First-principles data

Within evGW@r2SCAN, orthorhombic cadmium stannate is found to have a calculated band gap of 1.96 eV.
fluorite-type Al2Cu was studied in r2SCAN, where its density of states within about 0.2 eV of the Fermi level equals 0.269 states/eV per atom, its mean Fermi velocity equals 11.81 10⁵ m/s, its shear modulus (Hill average) equals 63.91 GPa, its Young's modulus (Hill average) equals 159.8 GPa, its energy relative to the I4/mcm structure equals -46.14 meV/atom and its Poisson's ratio (Hill average) equals 0.250. Measurements on Al2Cu (I4/mcm) find a shear modulus of 41.4 GPa (4.2 K, ultrasonic pulse-echo), a Young's modulus of 103 GPa and a Poisson's ratio of 0.34 (4.2 K, ultrasonic pulse-echo).
aluminum arsenate (space group I-4, No. 82) was studied in r2SCAN, where its lattice constant a equals 5.093 Å, its lattice constant c equals 7.570 Å, its density equals 2.806 g/cm³, its mean distance to the nearest neighbour equals 1.693 Å and its shortest distance from Al to another atom equals 1.747 Å. Experimentally, AlAsO4 (P3121) has a density of 3.25 g/cm³.
Within r2SCAN, LaSc2NS2 (space group P-3m1) (remark: without LO-TO splitting) is found to have a top optical phonon of 422 cm⁻¹.